PBEsol+DMFT gives WMoSe4 (space group R3m) a maximum PM-phase persistent d-shell moment of 0.000 μB and a max. instantaneous d moment of 1.756 μB.

GGA-PBEsol predicts that a neutral W vacancy in Nb4WC2N3 (space group P-6m2) (40-atom cell) has an electronic DOS in a window of about ±0.4 eV centered on the Fermi energy of 0.449 states/eV per atom.

r²SCAN+SOC predicts that a substitutional mercury impurity at the aluminum site (site 2 of 6) in AgAl6Cu3 (space group P3m1) (substituted fraction x = 1/18) has an electronic DOS in a window of about ±0.4 eV centered on the Fermi energy of 0.262 states/eV per atom.

r²SCAN gives Ni8Ti (100) (space group I4/mmm) (11.1 Å thick) a surface energy γ of 2.63 J/m^2.

GAM predicts that AlNi4Zn (100) (space group C2/m) (7.6 Å thick) (remark: doubtful: it includes the strain energy of another functional's geometry) has a surface energy γ of 2.08 J/m^2.

PET-MAD-S 1.6 (machine-learned potential) gives a substitutional antimony impurity at the selenium site in AsCuIn2Se2 (space group I-4m2) (substituted fraction x = 1/10) a substitution energy of 1.54 eV.

GGA-PBEsol predicts that Cu5Pt7 (space group P4mm) has an electronic DOS in a window of about ±0.4 eV centered on the Fermi energy of 1.000 states/eV per atom, a Hill-averaged shear modulus GH of 70.94 GPa, an E_VRH of 193.3 GPa, a C11 of 365.7 GPa, a C12 of 160.0 GPa and a C13 of 206.2 GPa.

r²SCAN predicts that Ge5Si8Sn (space group R3m) has a unit-cell parameter a of 3.953 angstrom and a lattice constant c of 68.07 angstrom.

PET-OMat-S (machine-learned potential) gives CoCrNbV (space group I4/mmm) a Hill-averaged shear modulus GH of 57.10 GPa, an E_VRH of 155.8 GPa, an ω_max(Γ) of the simulation cell of 296.5 cm⁻¹, an energy relative to the composition-weighted average of V2CrCo and Nb2CrCo in their P4/mmm forms of 41.63 meV atom⁻¹, a Poisson's ratio (Hill) of 0.364 and a longitudinal sound speed in the polycrystalline material of 5.835 km s⁻¹.

HSE predicts that AgAl2Cu2 (100) (space group P4/mbm) (7.1 Å thick) has an E_vac − EF of 4.52 eV.

HSE predicts that CoNi2Zn (10-10) (space group R-3m) (5.1 Å thick) has an electronic DOS in a window of about ±0.2 eV centered on the Fermi energy of 0.286 states/eV per atom, a spin polarization near EF of -10.85 % and a largest local spin magnetic moment μ_spin of 2.210 μB.

SevenNet-l3i5 (machine-learned potential) gives Ni3Sr2 (110) (space group Cmce) (6.7 Å thick) a surface energy γ of 0.58 J/m^2.

r²SCAN+SOC predicts that Ag2SrZn (11-20) (space group R-3m) (4.5 Å thick) has a surface energy γ of 0.72 J/m^2.

HSE predicts that Ni substituting for Rh in Hf2RhAl3 (space group R-3m) (1 in 4) has an electronic DOS in a window of about ±0.4 eV centered on the Fermi energy of 0.520 states/eV per atom.

r²SCAN gives Ag substituting for Ni in Li2NiCuO4 (space group P2/m) (1 in 4) a substitution energy of 3.77 eV.

DD-RSH-CAM gives the neutral lithium vacancy (site 6 of 6) in Li3O4Ta (space group P2/c) (supercell of 48 atoms) a theoretical max. energy gap near EF of 5.441 eV, a theoretical occupied-unoccupied gap of 1.250 eV, a M_tot per cell of 1 μB and a largest local spin magnetic moment μ_spin of 0.415 μB. In experiments on undoped Li3O4Ta (alloy, Fm-3m), the band gap is 4.65 eV.

r²SCAN gives F3Ir (10-10) (space group R-3c) (5.7 Å thick) a mean NN distance of 1.939 angstrom, a film thickness measured between the outermost atomic centers of 5.640 angstrom and a separation of the closest pair of atoms of 1.868 angstrom.

GGA-PBEsol predicts that scheelite DyO4V (001) (8.3 Å thick) has a largest local spin magnetic moment μ_spin of 4.886 μB.

BEEF-vdW gives CHfN3Zr3 (110) (space group P4mm) (11.4 Å thick) an E_vac − EF of 2.75 eV.

GGA-PBEsol gives IrPd2Sn4 (space group R-3m) an electronic DOS in a window of about ±0.2 eV centered on the Fermi energy of 0.337 states/eV per atom, a Hill-averaged shear modulus GH of 38.40 GPa, an E_VRH of 103.9 GPa, a C11 of 158.6 GPa, a C12 of 110.0 GPa and a C13 of 81.82 GPa.

r²SCAN+D3(BJ) predicts that neutral indium on the selenium site (site 4 of 4) in In3SSe2 (space group P3m1) (48-atom cell, μi = μi(pure element)) (remark: doubtful) has a defect formation enthalpy ΔHf of 3.07 eV.

r²SCAN+SOC gives a neutral Sc-on-Rh antisite (4-fold site) in Sc2Rh5CuB2 (space group P4/mbm) (40-atom cell) an electronic DOS in a window of about ±0.4 eV centered on the Fermi energy of 0.441 states/eV per atom.

SOGGA predicts that a substitutional iron impurity at the platinum site (site 2 of 2) in a sheet of HfPt3Se8 (substituted fraction x = 1/9) (remark: doubtful: the moment doesn't fit the electron count, so bands are partly filled on this k-mesh) has a M_tot per cell of 1.695 μB and a largest local spin magnetic moment μ_spin of 1.407 μB.

HSE predicts that In2ScZn (space group Cmcm) has an electronic DOS in a window of about ±0.2 eV centered on the Fermi energy of 0.276 states/eV per atom.